Within rev-vdW-DF2, ZnFeSe2 in P-4m2 (-2% uniaxial strain along [001]) is found to have an average lateral strain of 0.427 %.
Within LDA, a 2D sheet of InSe is found to have a hole effective mass mh* harmonically averaged over directions of 3.729 m_0.
Within GGA-PBEsol, Hg2STe in P4/mmm (at 3 GPa) is found to have a cell volume per atom of 23.1 A^3/atom.
rhombohedral ordered Ge1.5Si1.5N4 in R-3m was studied in revPBE, where its hole effective mass mh* harmonically averaged over directions equals 0.811 m_0.
Within GGA-PBE, orthorhombic ClCsI2Pb in Pmmm (at 2 GPa) is found to have a cell volume per atom of 41.0 A^3/atom.
Within r²SCAN, Pb5S4Se in C2/m (-1.5% biaxial strain in the (001) plane) is found to have a cell volume per atom of 26.7 A^3/atom.
Ga6P2AsSb3 in Pmm2 was studied in GGA-PBEsol, where its cell volume per atom equals 24.5 A^3/atom.
Within CHGNet 0.3.0 (machine-learned potential), hexagonal MoSi2 is found to have a cell volume per atom of 13.6 A^3/atom. Measurements on MoSi2 (I4/mmm) find a volume of 13.42 Å³/atom (diffraction).
HfSnO4 in Cmmm (+2.4% uniaxial strain along [100]) was studied in GGA-PBEsol (remark: without LO-TO splitting), where its highest Γ-point phonon frequency equals 744 cm^-1.
A sheet of CdI2 (-3% biaxial strain in its plane) was studied in GGA-PBEsol, where its electron affinity χ equals 3.77 eV.
monoclinic CoNi2Ru in Cc (+1.2% uniaxial strain along [100]) was studied in GGA-PBE, where its a-axis length equals 5.180 Å, its b lattice parameter equals 8.857 Å, its length of lattice vector c equals 4.822 Å, its D_calc equals 9.773 g/cm³, its mean nearest-neighbour (NN) spacing equals 2.502 Å and its smallest first-neighbour distance of cobalt equals 2.488 Å.
Within MACE-MPA-0 (machine-learned potential), orthorhombic ordered Ba0.5Sr0.5CuO2 in Amm2 is found to have a cell volume per atom of 16.0 A^3/atom.
A 2D sheet of BiSbSe3 (+1% uniaxial strain along a shortest lattice vector) was studied in GGA-PBEsol, where its theoretical energy gap equals 0.56 eV.
Within LDA+SOC, orthorhombic Bi2Ca4NP in Amm2 is found to have a theoretical energy gap of 0.00 eV.
Within GGA-PBE, orthorhombic ordered Hf0.5Zr0.5O2 in Cmmm (+1.5% biaxial strain in the (001) plane, other dimensions held) is found to have a theoretical energy gap of 3.47 eV.
Within LDA, monoclinic Al2AsGaP2 in Cm is found to have a hole effective mass mh* harmonically averaged over directions of 0.247 m_0.
orthorhombic ordered In0.25Ga0.75As in Amm2 (+4.5% biaxial strain in the (001) plane) was studied in LDA, where its softest optical mode frequency at q = 0 (negative if unstable) equals 51.42 cm^-1.
tetragonal ordered Ga0.8Al0.2As in I-4 (-0.8% biaxial strain in the (001) plane) was studied in GGA-PBEsol, where its a-axis length equals 8.924 Å, its length of lattice vector c equals 5.732 Å, its D_calc equals 4.951 g/cm³, its mean nearest-neighbour (NN) spacing equals 2.455 Å, its smallest first-neighbour distance of gallium equals 2.457 Å and its maximum first-shell Ga–neighbour separation r_max equals 2.459 Å.
A 2D sheet of SSeV (on the lattice of MoSSe) was studied in GGA-PBEsol, where its maximum site-projected spin moment equals 0.684 μ_B.
orthorhombic CO4Si in Cmmm was studied in PBE0, where its theoretical energy gap equals 4.10 eV.
Within r²SCAN, Nb3AlC2 in P63/mmc is found to have a D_calc of 6.787 g/cm³, a mean nearest-neighbour (NN) spacing of 2.306 Å, an a-axis length of 3.116 Å, a length of lattice vector c of 19.19 Å and a mean distance between the Nb site and its first-shell neighbors of 2.208 Å.
Within EAM (force field), orthorhombic FeNi7 in Cmmm (-2.4% uniaxial strain along [001]) is found to have a cell volume per atom of 10.9 A^3/atom.
Within PET-OMAD-S+D3(BJ) (machine-learned potential), zhangpeishanite (BaClF) (at 3 GPa) is found to have a cell volume per atom of 20.8 A^3/atom. In the lab, BaClF (P4/nmm) at ambient pressure shows a volume of 23.56 Å³/atom (diffraction).
rhombohedral ordered RuGe0.25Sn0.75 in R3 was studied in vdW-DF-C09, where its theoretical energy gap equals 0.00 eV.
CuCoNi2 in F-43m was studied in LDA, where its electronic DOS in a window of about ±0.2 eV centered on the Fermi energy equals 1.249 states/eV per atom, its average electron speed at the Fermi level equals 1.694 10⁵ m/s, its spin polarization near EF equals -70.93 % and its maximum site-projected spin moment equals 1.617 μ_B.
ThSbTe in P4/nmm (-2% biaxial strain in the (100) plane) was studied in SevenNet-0 (machine-learned potential), where its cell volume per atom equals 29.7 A^3/atom.
elpasolite Cl6Cs2NaSb was studied in LDA, where its cell volume per atom equals 28.5 A^3/atom.
Within LDA, cubic Pb in Fd-3m (at 1.5 GPa) is found to have a theoretical energy gap of 0.00 eV. Measurements on Pb (Fm-3m) at ambient pressure find a band gap of 0 eV (a metal, no gap).
Within GGA-PBE, rhombohedral ordered In0.75Al0.25P0.5As0.5 in R3m (+1.5% uniaxial strain along [1-100]) is found to have an a-axis length of 4.255 Å, a length of lattice vector c of 41.19 Å, a D_calc of 4.545 g/cm³, a mean nearest-neighbour (NN) spacing of 2.548 Å, a smallest first-neighbour distance of indium of 2.574 Å and a maximum first-shell In–neighbour separation r_max of 2.685 Å.
orthorhombic Al5NbTi2 in Pmm2 (-2% biaxial strain in the (100) plane) was studied in GGA-PBE, where its theoretical energy gap equals 0.00 eV.
Within LDA, α-SeSn (remark: doubtful) is found to have a theoretical lowest direct band-gap energy E_dir of 0.503 eV. In the lab, it shows a smallest direct gap of 1.07 eV (orthorhombic (GeS-type, Pnma), single crystal, 20 K, photoreflectance).
TaNbSi2C4 in P3m1 (P3m1 order with 10% unlike pairs) was studied in PET-OMat-S (machine-learned potential), where its E_f equals 0.03 eV/atom.